Simulation summary

Task: estimate the r2SCAN+U result for Li₂MnF₄ in Imma.
Answer: net spin moment 0.00 μB/atom

Q: What does PBE give for NaCuZrSe₃ in Cmcm?
A: The volume per atom is 22.5 Å3/atom.

Q: What does r2SCAN give for LuMg₂In in P4/mmm (spin-restricted)?
A: The E_f is -0.29 eV atom⁻¹.

Task: estimate the r2SCAN+rVV10 result for RbAsO₂ in Ibam.
Answer: volume per atom 21.2 Å3/atom
Measurements on RbAsO2 (Pbcm) find a volume of 19.13 Å³/atom (diffraction).